Simulation summary

crystal	symmetry	system	experimental value	method	volume [Å³ per atom]
GaB4As3PSb	P1	-	-	r2SCAN	15.6
cesium iridium fluoride CsIrF6	R-3m	-0.75% [0001] uniaxial strain	-	PBEsol	18.2
indium copper titanium chloride InCuTiCl6	P312	under biaxial strain of +1.5% in the (0001) plane	-	PET-OMAD-S (machine-learned potential)	25.3
hafnium silicate	I41/amd	under biaxial strain of -1% in the (001) plane	unstrained HfSiO4 (I41/amd): volume = 10.73 Å³/atom (diffraction)	r2SCAN-L	10.6
PbGe2Se2Te	P3m1	-	-	r2SCAN0	27.1
Ga2ScAl3N4P2	Cm	under biaxial strain of -1% in the (001) plane	-	MACE-MPA-0 (machine-learned potential)	14.6
HfTiZr2Ta4Ge4	P4mm	+2% [100] uniaxial strain	-	r2SCAN	18.2
SnGe4Se3Te2	I4mm	-2% biaxial strain in the (110) plane	-	MACE-MPA-0 (machine-learned potential)	25.2
MnPt2Sb	I4/mmm	-	-	PBEsol	16.1
Cs2MoI3Br3	P-3m1	under biaxial strain of +1% in the (0001) plane	-	PBEsol	37.4
tantalum niobium nitride TaNbN	Cm	-	-	r2SCAN	13.4
C2N2S2Se	Pnma	under biaxial strain of +1.2% in the (001) plane	unstrained C2N2S2Se (Pnma): volume = 20.37 Å³/atom (diffraction)	MACE-MPA-0+D3(BJ) (machine-learned potential)	20.1
ScNbO4	Cmmm	-	-	PBEsol	11.8
YNiAl2 intermetallic	Cmcm	-	-	PBEsol	17.4
Mg3BeN2O	P4/mmm	-	-	rVV10	10.5
scandium yttrium aluminum nitride Sc2YAlN4	P4mm	-	-	HSE06	11.7